Computed values

VReSe2S2, sheet | PET-OMat-S (machine-learned potential) | ΔEf: -0.67 eV/atom
Y2BiSbO7 (Imma) | DFT (PBEsol) (remark: doubtful: it includes the strain energy of another functional's geometry) | ΔEf: -2.45 eV/atom
Cs2PdI6 (I4/mmm), (100) surface, 17.7 Å film | DFT-LDA | E_vac − E_VBM: 6.06 eV
SnSi7C8 (F-43m) | r2SCAN meta-GGA | compression modulus: 212 GPa
SiGeO4 (C2221), (110) surface, 15.0 Å film | DFT (PBEsol) | surface energy per unit area: 0.96 J m⁻²
zinc-blende GaP, Sb-for-P substitution, 1 in 27 | DFT-LDA (remark: doubtful: it includes the strain energy of another functional's geometry) | energy of substitution: 1.15 eV
LaYO3 (P-3m1), Cl substituting for O (next to 4 Y), 1 in 18 | DFT (PBE) (remark: doubtful: it includes the strain energy of another functional's geometry) | energy of substitution: 4.76 eV
TaWC2 (Pmm2) | r2SCAN meta-GGA | DOS within ~0.4 eV of EF: 0.563 states/eV per atom
RuNi (P4/mmm), (110)-oriented surface, 5.4 Å film | r2SCAN meta-GGA | mean nearest-neighbour distance: 2.517 angstrom | slab thickness between the outermost nuclei: 3.545 angstrom | minimum interatomic distance: 2.505 angstrom
MoRe3S4Te4 (R3m), neutral antisite Mo on the Te sublattice (next to 3 Re), 48-atom cell, from the pure elements | r2SCAN meta-GGA | formation energy: 2.99 eV
NbW3Te4Se4, nanosheet | DFT-LDA (remark: doubtful: it includes the strain energy of another functional's geometry) | ΔEf: -0.34 eV/atom
Mg3P2 (P-3m1), (11-20)-oriented surface, 6.2 Å film | DFT (PBEsol) | mean nearest-neighbour distance: 2.551 angstrom | slab thickness between the outermost nuclei: 4.378 angstrom | minimum interatomic distance: 2.505 angstrom
In3GaSe4 (P3m1), neutral O interstitial, 32-atom cell, from the pure elements | PBE+D3(BJ) | formation energy: -0.64 eV
RhTaO4 (I4_1md), (110)-oriented surface, 4.7 Å film | revTPSS | E_vac − E_VBM: 7.17 eV
Zn6P3BrCl2 (P31m) | PBE+D3(BJ) | theoretical density: 3.894 g/cc | mean nearest-neighbour distance: 2.346 angstrom | cell length a: 6.862 angstrom | lattice constant c: 6.652 angstrom | average distance from Br to its 3 nearest neighbors: 2.663 angstrom | average distance from Cl to its 3 nearest neighbors: 2.544 angstrom
ferroelectric LiNbO3 | DFT-LDA | ΔEf: -2.92 eV/atom; vs observed: formation enthalpy -1342 kJ/mol (rhombohedral, powder, 298 K, oxide melt solution calorimetry with thermochemical cycle)